Computed values

cubic perovskite SrRuO3 by r²SCAN (remark: doubtful) → V/N 12.3 A^3/atom [expt.: SrRuO3 (Pnma): volume = 12.08 Å³/atom (diffraction)]
BaGe in Cmcm by PET-OMat-S (machine-learned potential) → V/N 34.1 A^3/atom [expt.: volume = 32.45 Å³/atom (diffraction)]
indium gallium aluminum phosphide (In2GaAl4P7) in #44, (001)-plane biaxial strain: -0.5% by MACE-MPA-0 (machine-learned potential) → V/N 22.2 A^3/atom
TiHf2SiO8 in #6 by r²SCAN → V/N 10.7 A^3/atom
NaGa4 intermetallic in #139, uniaxial strain ε = +0.5% along [001] by PBEsol → V/N 20.0 A^3/atom [expt.: unstrained NaGa4 (I4/mmm): volume = 19.96 Å³/atom (diffraction)]
cubic GeS in #225 by PBEsol → V/N 19.0 A^3/atom [expt.: GeS (Pnma): volume = 20.48 Å³/atom (diffraction)]
Fe2CoPdNi4 in Pmmm, -0.75% uniaxial strain along [010] by EAM (force field) → V/N 11.7 A^3/atom
WC-type NbN in P-6m2, -1.5% biaxial strain in the (0001) plane by PET-MAD-S 1.6 (machine-learned potential) → V/N 10.7 A^3/atom [expt.: unstrained NbN (P-6m2): volume = 10.44 Å³/atom (diffraction)]
RbP2BiSe6 in P21 by PBE → V/N 30.5 A^3/atom
1T-HfS2 by PBE+D3(BJ) → V/N 21.5 A^3/atom
In2Al2P3Sb in #35, P2 site ordering by rev-vdW-DF2 → V/N 25.6 A^3/atom
AgZn2GaS4 in Pmn21 by PET-OMAD-S (machine-learned potential) → V/N 20.1 A^3/atom